{"formula": "Al₂CuAg", "sg": "P2/m", "xc": "PET-OMAD-S (machine-learned potential)", "formation energy [eV/atom]": -0.09}
{"formula": "lithium nitrate", "sg": "R3m", "xc": "r2SCAN+D3(BJ)", "formation energy [eV/atom]": -0.95, "observed": "LiNO3 (R-3c): formation enthalpy = -115.47 kcal/mol (298 K)"}
{"formula": "NiPtV", "sg": "Imm2", "xc": "RPBE", "formation energy [eV/atom]": -0.42}
{"formula": "PbGe₅", "sg": "P2₁", "xc": "GGA-PBEsol", "formation energy [eV/atom]": 0.18}
{"formula": "Al₂Ta₃Ti₃C₄", "sg": "P3̄m1", "xc": "PET-MAD-S 1.6 (machine-learned potential)", "formation energy [eV/atom]": -0.83}
{"formula": "AlGa₂SbAs₂", "sg": "Imm2", "xc": "GGA-PBE", "formation energy [eV/atom]": -0.28}
{"formula": "BST50", "sg": "P4/mmm", "xc": "LDA", "formation energy [eV/atom]": -3.51}
{"formula": "ScInPI", "sg": "P4mm", "xc": "MACE-MPA-0 (machine-learned potential)", "remark": "doubtful: it includes the strain energy of another functional's geometry", "formation energy [eV/atom]": -0.59}
{"formula": "Pd₆FeMn", "sg": "P4/mmm", "xc": "SevenNet-l3i5 (machine-learned potential)", "formation energy [eV/atom]": -0.14}
{"formula": "VBGe₂", "sg": "P3m1", "xc": "r²SCAN", "formation energy [eV/atom]": 0.34}
{"formula": "HfSTe", "sg": "R3m", "xc": "SCAN", "remark": "doubtful: it includes the strain energy of another functional's geometry", "formation energy [eV/atom]": -1.15}
{"formula": "InSc₂Y₃N₆", "sg": "Cm", "xc": "RPBE", "remark": "doubtful: it includes the strain energy of another functional's geometry", "formation energy [eV/atom]": -1.45}
{"formula": "PtSn₃Te₈", "sg": "P3̄m1", "xc": "rVV10", "formation energy [eV/atom]": -0.17}
{"formula": "NbTaP₈", "sg": "P4/mmm", "xc": "PET-OMat-S (machine-learned potential)", "formation energy [eV/atom]": -0.21}
{"formula": "hafnium titanate", "sg": "P4̄m2", "xc": "GGA-PBEsol", "formation energy [eV/atom]": -3.27, "observed": "HfTiO4 (orthorhombic alpha-PbO2 type, disordered, Pbcn): formation enthalpy = -2034 kJ/mol (powder, 298 K, oxide-melt solution calorimetry with tabulated oxide enthalpies)"}
{"formula": "Al₂Cu₂Se₃Te", "sg": "C2", "xc": "GGA-PBE", "formation energy [eV/atom]": -0.55}
{"formula": "Sn₂CuAgNi₄", "sg": "R3̄m", "xc": "MACE-MPA-0 (machine-learned potential)", "formation energy [eV/atom]": -0.09}
{"formula": "In₃O₄Cl", "sg": "P4/mmm", "xc": "GGA-PBEsol", "formation energy [eV/atom]": -1.26}
{"formula": "Mg₂CaBr₆", "case": "2D sheet", "xc": "GGA-PBEsol", "formation energy [eV/atom]": -1.82}
{"formula": "Zr₂PbCaO₆", "sg": "Pmm2", "xc": "TPSS", "remark": "doubtful: it includes the strain energy of another functional's geometry", "formation energy [eV/atom]": -2.90}
{"formula": "wurtzite zinc(II) sulfide", "sg": "P6₃mc", "xc": "PBE+D3(BJ)", "remark": "doubtful: it includes the strain energy of another functional's geometry", "formation energy [eV/atom]": -0.87, "observed": "ZnS (F-43m): formation enthalpy = -206.1 kJ/mol"}
{"formula": "Sn₄NiCo", "sg": "R3̄m", "xc": "LDA", "formation energy [eV/atom]": -0.22}
{"formula": "Nb₃CaBa₂O₉", "sg": "Cmmm", "xc": "r²SCAN", "remark": "doubtful: it includes the strain energy of another functional's geometry", "formation energy [eV/atom]": -3.06}
{"formula": "TeSiO₄", "sg": "Cmmm", "xc": "r²SCAN", "remark": "doubtful: it includes the strain energy of another functional's geometry", "formation energy [eV/atom]": -1.60}